We ran r2SCAN on Ga5AlN4Sb2 (space group #25) and found that its DOS within ~0.4 eV of E_F is 0.132 states/eV per atom.

When V6RhSi (space group #200) is calculated with HISS, the volume is 13 Å³/atom.

We ran optPBE-vdW on SrMgPt2Al (space group #119) (remark: without LO-TO splitting) and found that its ω_max(Γ) is 300 cm^-1.

When Ti4Zn (space group I4/mmm) is calculated with r²SCAN+SOC, the heat of formation is -0.1 eV/atom.

When Pb4Cd2S3Se3 (space group #12) is calculated with mTASK, the directionally averaged hole effective mass (harmonic mean) is 0.318 m0.

We ran r2SCAN on InAl4SbAs4 (space group Imm2) (+1% biaxial strain in the (001) plane) and found that its volume is 25 Å³/atom.

We ran MS1 on VRu3B (space group #221) and found that its heat of formation is 0.0 eV/atom.

We ran PBEsol+DMFT on BaFeRhP2 (space group I-4m2) (+1% uniaxial strain along [001], other dimensions held) and found that its largest long-lived d-shell local moment in the paramagnetic state is 0.206 Bohr magnetons, its largest instantaneous d-shell magnetic moment is 1.755 Bohr magnetons and its effective mass enhancement is 1.214.

We ran LDA on C15 NbCr2 (space group #227) and found that its DOS within ~0.4 eV of E_F is 1.139 states/eV per atom.

We ran PBEsol on MnSn2 (manganese distannide) (space group #140) and found that its volume is 19 Å³/atom. Measurements on it find a volume of 19.94 Å³/atom (157 K, diffraction).

When LiInSeTe (space group #160) is calculated with SCAN0, the volume is 29 Å³/atom.

When In3AlP2As2 (space group P3m1) (-1.5% uniaxial strain along [1-100]) is calculated with CHGNet 0.3.0 (machine-learned potential), the volume is 26 Å³/atom.

We ran SCAN+rVV10 on LaCu2P2 (space group #164) and found that its heat of formation is -0.8 eV/atom.

We ran LDA on MoCo2Al3 (space group P4/mmm) and found that its DOS within ~0.2 eV of E_F is 0.724 states/eV per atom.

We ran LDA on SrMg2As2 (space group #164) and found that its calculated lowest direct band-gap energy E_dir is 1.617 eV.

When Y2La4Pd3Pt3 (space group #139) is calculated with TM, the DOS within ~0.4 eV of E_F is 0.784 states/eV per atom.

We ran r2SCAN on MgCdHgTe3 (space group #115) and found that its a-axis lattice constant is 4.632 Å, its c lattice constant is 19.48 Å, its mass density is 5.722 g cm⁻³ and its mean nearest-neighbour distance is 2.819 Å.

When K2Pd2PtTe4 (space group #12) is calculated with HLE17, the directionally averaged hole effective mass (harmonic mean) is 0.895 m0.

We ran DSH on ZnCdGeSe4 (space group #82) and found that its calculated lowest direct band-gap energy E_dir is 2.942 eV.

When Au2AgIn (space group #139) is calculated with PBEsol, the calculated E_g is 0.0 eV.

When inverse perovskite Ca3SnO (+0.75% biaxial strain parallel to (111)) is calculated with r2SCAN, the wavenumber of the lowest-lying optical phonon at the Brillouin zone centre (negative if imaginary) is 98.90 cm^-1.

When pyrite-type ruthenium disulphide is calculated with LDA, the volume is 14 Å³/atom. In experiments on RuS2 (Pa-3), the volume is 14.72 Å³/atom (diffraction).

We ran HSE06 on SiGe3O8 (space group P-4) (-1.2% biaxial strain in the (001) plane) and found that its out-of-plane strain normal to (001) is 0.806 %.

We ran PBEsol on Ag2Al (space group Cmcm) and found that its DOS within ~0.2 eV of E_F is 0.281 states/eV per atom, its polarization-averaged intraband plasma energy is 7.439 eV and its directionally averaged resistivity–mean free path product is 10.16 10⁻¹⁶ Ω m².